First-principles data

SnSSe, ultrathin sheet, +2.25% in-plane uniaxial strain perpendicular to the shortest lattice vector
functional: DFT-PBE
cell length a: 3.769 Å
b: 13.38 Å
mean nearest-neighbour distance: 2.655 Å
thickness t measured between outermost atomic centres: 3.269 Å
shortest S–neighbor distance in the first coordination shell: 2.615 Å
longest S bond length in the first coordination shell: 2.652 Å

ZnCdS2 in P-4m2, uniaxial strain ε = -1.5% along [100]
functional: DFT-PBE
atomic volume: 22.8 Å³/atom

CaMnF4 in I4/mcm, +2.4% biaxial strain in the (001) plane, other dimensions held
functional: DFT-PBE
magnetization M: 0.83 μ_B/atom

FeSb in P6_3/mmc
functional: DFT-PBE
remark: not the ground state
magnetization M: 0.63 μ_B/atom

MgNd4Co in F-43m
functional: DFT-PBE
atomic volume: 28.5 Å³/atom

ZrHfSr2O6 in P4/mcc
functional: DFT-PBEsol
remark: doubtful
harmonic mean of the directional hole effective masses: 2.574 m_e

HgLi3 in Pm-3m
functional: DFT-PBEsol
elastic stiffness coefficient c44: 22.47 GPa
ν (Hill average): 0.284
polycrystalline longitudinal sound velocity: 2.905 km/s
transverse acoustic velocity v_T in polycrystalline form: 1.595 km/s
θ_D from elastic constants: 205.6 K

VNBr in Cmmm, at 6 GPa
functional: DFT-PBE
cell length a: 6.306 Å
b: 9.116 Å
length of lattice vector c: 3.024 Å
theoretical density: 5.535 g/cc
mean nearest-neighbour distance: 2.098 Å
average distance from the Br site to its 3 nearest neighbors: 2.520 Å

AlScGaInO6 in R3, +3% axial strain along [0001] at fixed cross-section
functional: DFT-PBE
total energy per atom referenced to zero strain: 7.724 meV atom⁻¹
uniaxial normal stress (compression negative): 7.863 GPa

RbAu3Se2 in P-3m1, +3.6% biaxial strain in the (0001) plane
functional: DFT-PBEsol
cell length a: 6.229 Å
length of lattice vector c: 5.090 Å
theoretical density: 8.099 g/cc
mean nearest-neighbour distance: 2.657 Å
shortest Se–neighbor distance in the first coordination shell: 2.447 Å
longest Se bond length in the first coordination shell: 2.447 Å
expt.: unstrained RbAu3Se2 (P-3m1): a = 6.112 Å (single crystal, single-crystal diffraction)

InNaSe2 in R-3m, uniaxial strain ε = +1.2% along [1-100]
functional: GLLB-SC
calculated direct band gap: 2.478 eV

BaGaGeH in P3m1, +4.5% biaxial strain in the (11-20) plane, other dimensions held
functional: DFT-PBE
lowest ω_opt(Γ) (< 0 if imaginary): 76.61 1/cm

Ge2BiGaTe5 in P3m1, -4.5% biaxial strain parallel to (0001)
functional: rev-vdW-DF2
atomic volume: 27.4 Å³/atom

MgSnO3 in Pm-3m
functional: PET-OMat-S (machine-learned potential)
remark: without LO-TO splitting
highest-frequency Γ mode without LO–TO splitting: 753 1/cm

BiFeO3 in P4mm, +1.5% biaxial strain in the (001) plane
functional: rev-vdW-DF2
atomic volume: 13.2 Å³/atom
expt.: unstrained BiFeO3 (R3c): volume = 12.46 Å³/atom (298 K, diffraction)

MoW3GeSi7 in Amm2, +1.5% biaxial strain parallel to (010)
functional: DFT-PBE
atomic volume: 14.2 Å³/atom

Ta2LuLaO8 in C2, +2% biaxial strain parallel to (001)
functional: DFT-PBE
cell length a: 7.245 Å
b: 11.44 Å
length of lattice vector c: 5.146 Å
theoretical density: 8.367 g/cc
mean nearest-neighbour distance: 1.981 Å
shortest O–neighbor distance in the first coordination shell: 1.875 Å

Ag2S in Cmcm, -1.5% biaxial strain parallel to (001)
functional: DFT (LDA)
atomic volume: 18.3 Å³/atom
expt.: unstrained Ag2S (P21/c): volume = 17.97 Å³/atom (diffraction)

SrCsBr3 in Pnma, +3% biaxial strain parallel to (001)
functional: DFT-PBE
longest Cs bond length in the first coordination shell: 4.107 Å
lattice strain Δd/d_0 of the (001) planes: -3.684 %

21R-SiC in R3m, uniaxial strain ε = +1.5% along [0001]
functional: DFT-PBEsol
cell length a: 3.077 Å
length of lattice vector c: 53.69 Å
theoretical density: 3.177 g/cc
mean nearest-neighbour distance: 1.890 Å
shortest C–neighbor distance in the first coordination shell: 1.889 Å
longest C bond length in the first coordination shell: 1.915 Å
expt.: unstrained SiC (21R, R3m): a = 3.08, c = 52.89 Å; unstrained SiC (phase not stated): density = 3.21 g/cm³ (pore-free)

MoN in P63/mmc
functional: DFT-PBE
DOS near E_F (about ±0.2 eV): 0.381 states/eV per atom

ZnCd2Te3 in I-4m2
functional: DFT-PBE
cell length a: 4.557 Å
length of lattice vector c: 19.41 Å
theoretical density: 5.543 g/cc
mean nearest-neighbour distance: 2.772 Å
shortest Zn–neighbor distance in the first coordination shell: 2.704 Å
longest Zn bond length in the first coordination shell: 2.704 Å

InTiZrC in P-6m2
functional: DFT-r2SCAN
DOS near E_F (about ±0.2 eV): 0.277 states/eV per atom

AlZnLuC2 in P-4m2
functional: DFT-PBE
theoretical density: 6.799 g/cc
mean nearest-neighbour distance: 2.198 Å
cell length a: 3.590 Å
length of lattice vector c: 5.521 Å
average distance from the Zn site to its 4 nearest neighbors: 2.151 Å